As2 Ca1 Pd2 [I4/mmm] / DFT-r2SCAN / bulk modulus B<sub>0</sub> 98 GPa
CH8N4O4S [P-1] / r2SCAN+rVV10 / bulk modulus B<sub>0</sub> 22 GPa
Sb1 Sc2 Te1 [P4/mmm] / r2SCAN+rVV10 / bulk modulus B<sub>0</sub> 72 GPa
Be1 S2 Zn1 [R3m] / DFT-r2SCAN / bulk modulus B<sub>0</sub> 86 GPa
Fe1 Nb3 O24 P6 [R3] / r2SCAN+U / bulk modulus B<sub>0</sub> 67 GPa
Ca3 Mn1 S8 Y3 [R-3m] / DFT-r2SCAN / bulk modulus B<sub>0</sub> 68 GPa
Ba2 In1 Si1 [Amm2] / DFT-r2SCAN / bulk modulus B<sub>0</sub> 29 GPa
Al4 Mn3 [C2/m] / DFT-r2SCAN / bulk modulus B<sub>0</sub> 73 GPa
Al3 Pt1 Ta2 [R-3m] / DFT-r2SCAN / bulk modulus B<sub>0</sub> 194 GPa
As3 Ge2 Sn1 [C2/m] / r2SCAN+rVV10 / bulk modulus B<sub>0</sub> 33 GPa
As2 Hg1 Rb4 [R-3m] / r2SCAN+rVV10 / bulk modulus B<sub>0</sub> 16 GPa
Ca1 Mn2 O10 P2 [Fddd] / r2SCAN+U / bulk modulus B<sub>0</sub> 142 GPa
C15 LuNi<sub>2</sub> / DFT-r2SCAN / bulk modulus B<sub>0</sub> 144 GPa
As2 La3 Se1 [P-3m1] / r2SCAN+rVV10 / bulk modulus B<sub>0</sub> 73 GPa
Ge1 Mg2 Rh2 [P4/mbm] / DFT-r2SCAN / bulk modulus B<sub>0</sub> 121 GPa
Ag2 Mn1 Se4 Sn1 [Pmn2<sub>1</sub>] / r2SCAN+rVV10 / bulk modulus B<sub>0</sub> 50 GPa
Ca3Au4Sn2 [C2/m] / DFT-r2SCAN / bulk modulus B<sub>0</sub> 64 GPa
α-VTeO<sub>4</sub> [P2<sub>1</sub>/c] / r2SCAN+U+rVV10 / bulk modulus B<sub>0</sub> 46 GPa
barium sulfate (BaSO<sub>4</sub>) [P2<sub>1</sub>/c] / DFT-r2SCAN / bulk modulus B<sub>0</sub> 58 GPa; vs experiment: BaSO4 (barite-type orthorhombic, Pnma): bulk modulus 58.6 GPa (powder, 300 K, high-pressure x-ray diffraction)
Mg1 Rh1 Zn2 [P4/mmm] / DFT-r2SCAN / bulk modulus B<sub>0</sub> 120 GPa
SrMgPd5P2 [P4/mmm] / DFT-r2SCAN / bulk modulus B<sub>0</sub> 127 GPa
NaTbGeO4 [Pnma] / DFT-r2SCAN / bulk modulus B<sub>0</sub> 96 GPa
CaAl12 [I4/mmm] / DFT-r2SCAN / bulk modulus B<sub>0</sub> 78 GPa
As1 La3 Te2 [C2/m] / r2SCAN+rVV10 / bulk modulus B<sub>0</sub> 63 GPa